Ba1 O1 Te1 Zn1 (#186) by DD-r2SCANH+SOC → calculated smallest direct gap 3.294 eV
F1 Lu1 Se1 (#194) by r2SCAN meta-GGA → calculated smallest direct gap 2.424 eV
weberite-type La3TaO7 (#63), [010] axis strained uniaxially by -1% by r2SCAN0+SOC → calculated smallest direct gap 6.084 eV; vs experiment: unstrained La3TaO7 (orthorhombic weberite, Cmcm): band gap = 4.6 eV
zinc carbodiimide (#166), (11-20)-plane biaxial strain: -0.8% by HSE06 hybrid DFT → calculated smallest direct gap 4.760 eV
Ag5 F1 H4 (#166), same cell size and shape as Na5H4F by SCAN → calculated smallest direct gap 0.905 eV
La3 Lu1 O6 (#156), [0001] axis strained uniaxially by +3.6% by HSE06 hybrid DFT → calculated smallest direct gap 5.498 eV
In4GaAs5 (I-4), on the lattice of In4GaP5 by HSEsol → calculated smallest direct gap 1.060 eV; vs experiment: In0.8Ga0.2As (alloy, zinc blende, F-43m): band gap = 0.56 eV (film, 77 K, photoluminescence)
Cl5 Cs4 Tl1 (#79), [100] axis strained uniaxially by -1.2% by r2SCAN meta-GGA → calculated smallest direct gap 4.686 eV
ordered Zn0.8Hg0.2S (#160) by HSE06 hybrid DFT → calculated smallest direct gap 1.953 eV
sodium tin tribromide (#36), (010)-plane biaxial strain: +0.5% by LC-ωPBE → calculated smallest direct gap 7.585 eV
Al1 As1 P1 Tl1 (#160) by sX-LDA → calculated smallest direct gap 0.333 eV
Ag2 As1 O8 P1 Sr2 (#38), [010] axis strained uniaxially by -2% by DFT (PBEsol) → calculated smallest direct gap 2.317 eV